DFT-PBEsol gives neutral antisite yttrium on the palladium sublattice (site 2 of 3) in Pd4Y3 (space group R-3) (cell size N_atoms = 28) a N(E) within ~0.4 eV of E_F of 0.573 states/eV per atom.

TPSS gives the (0001) surface of α-quartz GeO2 (space group P3221) (9.5 Å film) an EA of 4.36 eV.

DFT-HSE06 gives Bi2Sb2Se3Te2S (space group Cm) (remark: doubtful: the gap is so narrow that the bands may be crossed or inverted) a theoretical band-gap energy of 0.03 eV.

DFT-PBE predicts that CuNiSe2S2 (space group P2/m) has a N(E) within ~0.2 eV of E_F of 0.540 states/eV per atom.

SevenNet-0 (machine-learned potential) gives substitutional oxygen on the nitrogen site (next to 3 Nb and 3 Ta) in Nb3TaN4 (space group P-6m2) (site fraction 1/16) an energy of substitution of -1.32 eV.

PET-OMat-S+D3(BJ) (machine-learned potential) gives Si5GeN8 (space group Pm) an incompressibility of 227 GPa.

DFT-PBEsol predicts that substitutional gallium on the cadmium site in CdNi2O4 (space group I41/a) (site fraction 1/4) has a N(E) within ~0.4 eV of E_F of 0.441 states/eV per atom, a DOS spin polarization near E_F of 74.95 %, a M_tot per cell of 8.965 μB and a highest spin moment of any atom of 0.860 μB.

PBE+D3 predicts that a 2D form of GaInS2 (space group P-3m1) (layer count 1) (remark: doubtful: it includes the strain energy of another functional's geometry) has a formation energy per atom of -0.61 eV/atom.

DFT-PBEsol gives a slab model of the (001) surface of Co3Fe (around 8 Å thick, {111} surface in the parent cubic setting, substitutional Al on the outermost Fe sites) a nearest-neighbor distance averaged over all atoms of 2.425 Å, a thickness d from the bottommost to the topmost atom of 6.326 Å and a substituent–host nearest-neighbor distance in the film of 2.466 Å.

r²SCAN+D3(BJ) gives a 2D form of orthorhombic AgF2 (2-layer-thick film) a N(E) within ~0.2 eV of E_F of 0.488 states/eV per atom.

HSE06@PBE predicts that substitutional germanium on the silicon site in low cristobalite (SiO2) (site fraction 1/8) has a theoretical largest gap near E_F of 6.889 eV and a theoretical electronic gap between occupied and empty levels of 6.889 eV. In the lab, undoped SiO2 (amorphous, fused silica) shows a band gap of 9.0 eV (298 K).

DFT-PBE gives the (11-20) surface of ferroelectric LiNbO3 (space group R3c) (7.8 Å film) an EA of 4.13 eV. Experiment gives LiNbO3 (R3c) an electron affinity of 1.5 eV.

DFT-PBE predicts that Nb2Ba4O9 (space group P63/m) has a theoretical largest gap near E_F of 3.751 eV and a theoretical electronic gap between occupied and empty levels of 3.751 eV.

DFT-r2SCAN gives the (101) surface of C16 NiZr2 (space group I4/mcm) (8.2 Å thick layer) a N(E) within ~0.2 eV of E_F of 1.143 states/eV per atom.

HSE06@PBE predicts that a 2D form of tungstenite (WS2) (space group P63/mmc) (layer count 1) has an EA of 3.45 eV. In the lab, WS2 (R3m) shows an electron affinity of 3.62 eV (film, 1 layer, inverse photoemission with UPS).

DFT-PBEsol gives CaFeSi2O6 (space group C2/c) a length of lattice vector a of 9.937 Å, a lattice parameter b of 8.839 Å, a lattice parameter c of 5.182 Å and an angle between the a and c axes of the conventional cell of 103.8 °. Measurements on it find a = 9.845, b = 9.029, c = 5.245 Å (single crystal, 298 K, single-crystal X-ray diffraction, on the paper's own axes).